Calculated properties

When In4PAs2Sb (#156) (P3m1 order with 10% unlike pairs) is calculated with PET-MAD-S 1.6+D3(BJ) (machine-learned potential), the relative energy vs. the P3m1 ordering with 20% heteroatomic pairs is -0.735 meV atom⁻¹.
We ran DFT-PBE on LaPb2TaO6 (#148) (remark: doubtful) and found that its mh* (harmonic average over directions) is 0.781 m_e.
We ran DFT-PBEsol on In2BiSe4 (P4/nnc) and found that its E_form is -0.45 eV per atom.
We ran DFT-PBEsol on GaAlB3N5 (R3m) (-0.75% biaxial strain in the (11-20) plane) and found that its mh* (harmonic average over directions) is 0.982 m_e, its E(ε) − E(0) is 1.896 meV atom⁻¹ and its average in-plane stress (tensile positive) is -4.967 GPa.
When HgZnS2 (#156) (-1% uniaxial strain along [11-20]) is calculated with DFT-PBE, the volume is 23.4 Å^3/atom.
We ran DFT-PBE on B2 NiAl (Pm-3m) and found that its crystal density is 5.876 g/cm3, its nearest-neighbor distance averaged over all atoms is 2.505 Å, its cell length a is 2.893 Å and its ⟨d⟩ from the Ni site to its 12 NNs is 2.635 Å. Measurements on it find a density of 5.9 g/cm³ (B2, approximate) and a = 2.88 Å.
When a two-dimensional crystal of W2S3Se is calculated with DFT-PBEsol, the E_form is -0.83 eV per atom.
We ran DFT-PBE on Mn6IrFeN2 (Fm-3m) and found that its magnetic moment per atom is 0.49 μB/atom.
We ran PBE0@PBE on BiInGa2O6 (#146) (+2.4% shear strain between [1-100] and [0001]) and found that its calculated bandgap is 3.65 eV.
We ran DFT (LDA) on TaPtS4 (#10) (at 2 GPa) and found that its density of electronic states g(E) within roughly 0.2 eV on either side of the Fermi level is 0.568 states/eV per atom.
When Hf3TiO8 (#25) is calculated with SevenNet-0 (machine-learned potential), the E_form is -3.38 eV per atom.
We ran DFT-HSE06 on a two-dimensional crystal of In2SbBr and found that its calculated bandgap is 1.53 eV.
We ran DFT-PBEsol on Co3O4 (#227) (remark: doubtful: it includes the strain energy of another functional's geometry) and found that its E_form is -1.04 eV per atom. Measurements on Co3O4 (Fd-3m) find a formation enthalpy of -892 kJ/mol, or -1.32 eV/atom (cubic).
We ran DFT-PBEsol on Na3LiS4 (#187) (-3% uniaxial strain along [0001]) and found that its volume is 20.1 Å^3/atom.
We ran DFT-r2SCAN on L10 NiZn (P4/mmm) (-0.5% uniaxial strain along [110]) and found that its density of electronic states g(E) within roughly 0.2 eV on either side of the Fermi level is 0.290 states/eV per atom.
When TaWRe (#38) is calculated with DFT-PBEsol, the E_form is -0.14 eV per atom.
When LiAgGeS3 (#4) is calculated with PET-MAD-S 1.6 (machine-learned potential), the bulk modulus is 42 GPa.
We ran DFT-r2SCAN on Ti2Si (R-3m) (remark: doubtful: it includes the strain energy of another functional's geometry) and found that its E_form is -0.18 eV per atom.
We ran DFT-PBE on HfTiSn2O8 (#156) (+1.5% uniaxial strain along [0001], other dimensions held) (remark: doubtful) and found that its mh* (harmonic average over directions) is 3.760 m_e.
We ran vdW-DF on HfSSe (#156) (+0.5% biaxial strain in the (0001) plane) and found that its lowest zone-centre optic mode frequency (negative when imaginary) is 92.31 cm⁻¹.
We ran PET-OMat-S (machine-learned potential) on ScGa2PO7 (#8) (+0.75% uniaxial strain along [010]) and found that its volume is 12.2 Å^3/atom.
We ran DFT-PBEsol on BaMnO3 (P63cm) and found that its E_form is -2.35 eV per atom.
We ran DFT (LDA) on a two-dimensional crystal of SnO (+1% uniaxial strain along a shortest lattice vector) and found that its conduction band minimum below the vacuum level is 2.75 eV.
When InAlPSb (#156) (on the lattice of InGaPSb) is calculated with DFT-PBEsol, the density of electronic states g(E) within roughly 0.2 eV on either side of the Fermi level is 0.095 states/eV per atom.
We ran MACE-MPA-0+D3(BJ) (machine-learned potential) on HfSi2O6 (#21) (+1% uniaxial strain along [010]) and found that its E(ε) − E(0) is 0.363 meV atom⁻¹ and its σ (uniaxial, tension positive) is 0.701 GPa.
When a sheet of BiSbTe3 (-1.5% biaxial strain in its plane) is calculated with DFT (LDA), the calculated bandgap is 0.84 eV.
When K2Ag2SeTe (#99) is calculated with DFT-PBEsol, the bulk modulus is 29 GPa.
When Pt2Ni2GeSi3 (#6) is calculated with DFT-PBEsol, the density of electronic states g(E) within roughly 0.2 eV on either side of the Fermi level is 0.281 states/eV per atom.
When a two-dimensional crystal of BiSbSeTe2 is calculated with DFT-PBE, the effective mass of electrons is 0.10 m_e.
When anti-CdI2-type CTa2 is calculated with DFT-PBEsol, the volume is 13.6 Å^3/atom. Experimentally, it has a volume of 13.77 Å³/atom (293 K, diffraction).
We ran MACE-MPA-0 (machine-learned potential) on Zn5S2SeTe2 (#21) and found that its E_form is -0.62 eV per atom.
We ran DFT-r2SCAN on SrCaGaTaO6 (#82) (+3.6% biaxial strain in the (001) plane) and found that its volume is 12.5 Å^3/atom.